RbCu2FeO3 in Pnma
functional: PBE+U
calculated band gap on the k-point mesh, which may exceed the true gap (0 if below 0.1 eV): 0.00 eV

GaAlO₃ in R3c, rhombohedral
functional: HSE06@PBE
calculated energy band gap: 6.0 eV
measured: GaAlO3 (alloy, R-3c): band gap 6.45 eV (film, XPS energy-loss onset)

HfSnO4 in Cm
functional: HSE06@PBE
calculated energy band gap: 4.4 eV

SnGeSiN₄ in Pm, monoclinic, under biaxial strain of -1% in the (001) plane
functional: PBE
remark: doubtful
direction-averaged hole mass m_h (harmonic mean): 1.724 m_0

MnFeAs in P4/nmm, tetragonal, under biaxial strain of +1% in the (001) plane
functional: PBE
average DOS within approximately ±0.4 eV of the Fermi level: 0.735 states/eV per atom
largest local magnetic moment (spin contribution): 3.133 μB
measured: unstrained MnFeAs (tetragonal, P4/nmm): ordered moment 3.6 μB (for Mn, 290 K)

YScInN₃ in P3m1, trigonal
functional: PET-OMAD-S (machine-learned potential)
modulus of rigidity (Hill average): 97.91 GPa
Young's modulus (Voigt–Reuss–Hill average): 247.9 GPa
stiffness matrix element C11: 334.9 GPa
stiffness matrix element C12: 110.0 GPa
stiffness matrix element C13: 93.77 GPa
stiffness matrix element C33: 324.1 GPa

KScAlTaO₆ in P4mm, tetragonal
functional: MACE-MPA-0 (machine-learned potential)
cell volume per atom: 12 Å³ per atom

GaN
functional: revPBE+D3(BJ)
stiffness matrix element C33: 372.6 GPa
stiffness matrix element C44: 88.77 GPa
Voigt-Reuss-Hill Poisson ratio ν_VRH: 0.260
empirically estimated Vickers hardness: 15.68 GPa
longitudinal wave speed c_L in a polycrystal: 7.293 km/s
transverse wave speed c_T in a polycrystalline solid: 4.156 km/s
measured: C33 398 GPa (wurtzite, single crystal, bulk), C44 103 GPa (wurtzite), Poisson's ratio 0.18 (single crystal, 298 K), microindentation hardness 10.2 GPa (wurtzite), longitudinal speed of sound 7.799 km/s (single crystal, average of measured single-crystal elastic constants), transverse speed of sound 4.444 km/s (single crystal, average of measured single-crystal elastic constants)

Hf₂ZrTiN₄ in Pmm2, orthorhombic, under biaxial strain of +1% in the (001) plane
functional: PET-MAD-S 1.6 (machine-learned potential)
cell volume per atom: 11 Å³ per atom

Ni
functional: PBEsol
stiffness matrix element C12: 183.6 GPa
stiffness matrix element C44: 148.2 GPa
largest local magnetic moment (spin contribution): 0.605 μB
measured: C12 152 GPa (single crystal, 298 K), C44 123.5 GPa (10 MHz pulse-echo), ordered moment 0.62 μB (for Ni, neutron scattering)

CaFeCoSb₂ in I-4m2, tetragonal
functional: r2SCAN
remark: not the ground state
average DOS within approximately ±0.2 eV of the Fermi level: 0.486 states/eV per atom
spin polarization near E_F: -28.16 %
largest local magnetic moment (spin contribution): 2.406 μB

ordered Ta₀.₅Nb₀.₅C in Fd-3m, cubic
functional: PBE
formation energy per atom: -0.6 eV per atom

Pb₂ZrTiO₆ in P4/mmm, tetragonal
functional: PBEsol
cell volume per atom: 13 Å³ per atom

ordered ZnSe₀.₅Te₀.₅ in P-4m2, tetragonal
functional: PBE
cell volume per atom: 27 Å³ per atom

TaNBr in R3m, rhombohedral, at p = 1 GPa
functional: rev-vdW-DF2
lattice constant a: 3.165 Å
cell parameter along the c axis: 32.90 Å
density ρ: 9.598 g cm⁻³
average nearest-neighbor distance: 2.385 Å
mean bond length between the N site and its 3 nearest neighbours: 2.134 Å

Y₂In₃BN₆ in Cm, monoclinic
functional: PBEsol
electron band mass: 0.22 m_0